HSE06 gives SrCuInS3 [Cmcm] a computed smallest direct gap of 1.605 eV.
r2SCAN gives PbLi₂GeTe₃Se [Cm] an energy of formation of -0.6 eV per atom.
GLLB-SC gives In₂Si₂O₇ [C2/m] (-2.4% strain applied along the [010] axis) a computed smallest direct gap of 5.734 eV.
PET-OMAD-S (machine-learned potential) predicts that AlTi₃N₄ [Pm-3m] has a transverse speed of sound in a polycrystal of 5.915 km/s and an elastic Debye temperature of 933.0 K.
HSE06 gives AlGaSrTe₄ [P4/nbm] a bulk modulus of 25 GPa.
CHGNet 0.3.0 (machine-learned potential) predicts that rock-salt ZrC [Fm-3m] (+2% uniaxial strain along [111]) has an energy relative to the unstrained cell of 3.707 meV/atom and a uniaxial stress, positive in tension of 4.212 GPa.
OFR2 gives Al₄P₃As [R3m] ((0001) biaxial strain, ε = -1%) an energy relative to the unstrained cell of 2.634 meV/atom and a mean in-plane stress, positive in tension of -1.906 GPa.
PBEsol gives CdAuRhY [Pmmm] a volume of 19 Å³ per atom.
AM05 gives Sr3Ag2Mg2P4 [P-3m1] a hole mass (harmonic mean over directions) of 0.148 m_e.
r2SCAN gives ZnCd₃Mg₂Se₆ [C222] a volume of 27 Å³ per atom.
GLLB-SC predicts that LiO [P-6m2] has a computed band gap of 4.1 eV. Experimentally, LiO (P63/mmc) has an optical gap of 3.0 eV (powder, 295 K, UV/Vis diffuse reflectance).
HSE06 predicts that CdAuNi₂ [P4/mmm] (-0.5% strain applied along the [100] axis) has a computed band gap of 0.0 eV.
r2SCAN gives AlBF4 [I-42m] (remark: doubtful: two programs disagree under PBEsol) a volume of 16 Å³ per atom.
PBEsol gives Ga₄TeSe₅ [P1] an energy of formation of -0.5 eV per atom.
r2SCAN gives beta-PbO₂ [P4₂/mnm] a lowest optical phonon at the zone centre (negative if imaginary) of 45.51 cm⁻¹.
r2SCAN gives AlGa₃PAs₃ [P3m1] ((0001) biaxial strain, ε = +2%) a lowest optical phonon at the zone centre (negative if imaginary) of 53.27 cm⁻¹.
PBEsol predicts that AlYSi [P4/nmm] has a resistivity at 300 K of 37 μΩ cm.
r²SCAN+rVV10 predicts that Zn₂Pb₃SeSTe₃ [Cm] has a computed smallest direct gap of 0.987 eV.
rVV10 predicts that In2BaCl2Br2 [C2/m] (on the lattice of In2PbCl2Br2) (remark: without LO-TO splitting) has a top optical phonon of 205 cm⁻¹.
HSE12s gives AgRuAu2 [I-4m2] a density of states within about 0.2 eV of the Fermi level of 0.418 states/eV per atom, a spin polarisation near the Fermi level of -52.78 % and a largest spin moment on one atom of 2.725 μB.
PBEsol gives pyrite-type SiN₂ (+1.5% strain applied along the [110] axis) a volume of 7 Å³ per atom.
PBEsol predicts that Au [Fm-3m] (-1.5% biaxial strain in the (111) plane) has a resistivity times mean free path, ρλ (in the basal plane) of 8.261 10⁻¹⁶ Ω m², a resistivity times mean free path, ρλ (along c) of 8.486 10⁻¹⁶ Ω m² and a mean in-plane stress, positive in tension of -3.017 GPa.
HSE06 predicts that NiPt₂Fe [P4/mmm] (-2.25% strain applied along the [001] axis) (remark: doubtful: the result may have an error that comes from the set-up or the analysis; without LO-TO splitting) has a top optical phonon of 240 cm⁻¹.
r²SCAN+D3(BJ) gives V₂MgO₂F₈ [C2/m] a lattice constant a of 8.466 Å, a lattice constant b of 6.399 Å, a density of 2.845 g/cm³, a mean distance to the nearest neighbour of 1.752 Å and a β of the conventional cell of 117.1 °.